We ran vdW-DF-cx on zinc-blende GaP (F-43m) and found that its calculated E_g (direct) is 1.794 eV. In experiments on GaP (F-43m), the smallest direct gap is 2.74 eV (gap at the Γ point).

We ran HSE06 on Ba3Al2HfO8 (Cm) and found that its calculated E_g (direct) is 4.632 eV.

When SrGa₂As₂ (P2₁/c) (-3% biaxial strain parallel to (001)) is calculated with GGA-PBE (remark: doubtful: the k-points may have missed a band edge, or a crossing of bands), the calculated E_g (direct) is 1.323 eV.

We ran GW (G0W0 from PBE) on HfGeO₄ (P4̄m2) and found that its calculated E_g (direct) is 2.198 eV.

When InSc₂N₃ (P3̄m1) (biaxially strained by +1.6% in the (0001) plane, cell otherwise fixed) is calculated with mBJ, the calculated E_g (direct) is 2.999 eV.

When AgAlO₂ (R3m) (at p = 4.5 GPa) is calculated with GW (G0W0 from PBE), the calculated E_g (direct) is 2.953 eV.

We ran GW (G0W0 from PBE) on cubic KCdF3 (Pm-3m) and found that its calculated E_g (direct) is 7.665 eV.

When PbCl2 (Cmce) (on the lattice of PbBr2) is calculated with GGA-PBE, the calculated E_g (direct) is 3.282 eV. Measurements on PbCl2 (Pnma) find a band gap of 4.86 eV (probably a direct gap, at an unstated temperature, from optical spectra, on microcrystals embedded in NaCl).